crystal  space group  case  experiment  theory  remark  result
Sc3TiZn4  P4/mmm, #123  -  -  MACE-MPA-0 (machine-learned potential)  -  lowest optical phonon at the zone centre (negative if imaginary) 82.95 cm⁻¹
Ta2NbOs3Rh6  C2/m, #12  -  -  RPA@r2SCAN  -  formation energy -0.43 eV per atom
Y2LaInO  P4/mmm  on the lattice of Y2ScInO  -  GGA-PBEsol  -  resistivity from phonons at 300 K (in the basal plane) 20.29 μΩ cm; electron-phonon coupling constant λ 0.340; electrons' mean free path at 300 K 7.566 nm
Mg3V2O8  Cmce, #64  +1.5% biaxial strain in the (100) plane  -  LDA  -  volume 11.0 Å³ per atom
Ta3MoN4  P-6m2, #187  -  -  PET-OMAD-S (machine-learned potential)  -  lowest optical phonon at the zone centre (negative if imaginary) 142.7 cm⁻¹
BaNiPF  P4/nmm, #129  -1.6% biaxial strain in the (001) plane  -  r2SCAN+SOC  -  density of states within about 0.2 eV of the Fermi level 0.389 states/eV per atom; energy relative to the unstrained cell 3.071 meV/atom; mean in-plane stress, positive in tension -1.809 GPa
beta-cristobalite SiO2  I-42d, #122  -  SiO2 (phase not stated): formation enthalpy -217.7 kcal/mol (298 K, crystalline)  HSE  doubtful: it includes the strain energy of another functional's geometry  formation energy -2.98 eV per atom
MnFeNiGa  F-43m  at 5 GPa  -  r²SCAN  -  density of states within about 0.2 eV of the Fermi level 0.541 states/eV per atom; mean Fermi velocity 2.089 10⁵ m/s; spin polarisation near the Fermi level 68.99 %; largest spin moment on one atom 3.112 μB
Sn2SiGe3  Cm, #8  -  -  LDA  -  lowest optical phonon at the zone centre (negative if imaginary) 64.96 cm⁻¹
RbLi2InBr4Cl2  P-1, #2  -  -  r2SCAN+D3(BJ)-ATM  doubtful  hole mass (harmonic mean over directions) 1.837 m_e
hexagonal WC  P-6m2  +1.5% biaxial strain in the (11-20) plane  unstrained WC (P-6m2): volume 10.38 Å³/atom (300 K, diffraction)  OFR2  -  volume 10.7 Å³ per atom
ZrAuCd4  P6/mmm, #191  -  -  GGA-PBEsol  -  volume 19.7 Å³ per atom
Y6Zn4AlGa  C2/m, #12  -  -  SevenNet-0 (machine-learned potential)  -  shear modulus (Hill average) 19.88 GPa; Young's modulus (Hill average) 53.92 GPa; highest zone-centre vibration of the computed cell 202.3 cm⁻¹; energy of mixing from Y3Zn2Ga and Y3Zn2Al in the P-3m1 structure -0.730 meV/atom; Poisson's ratio (Hill average) 0.356; longitudinal speed of sound in a polycrystal 4.081 km/s
In2GaP3  I-4m2, #119  at 4 GPa  -  PET-OMat-S (machine-learned potential)  -  volume 23.2 Å³ per atom
In2Si2O7  C2/m  +1% uniaxial strain along [001]  -  HSE  -  calculated band gap 4.74 eV
ScPb2TaO6  Amm2, #38  -  -  GGA-PBEsol  doubtful: two programs disagree under PBEsol  electron effective mass 0.34 electron masses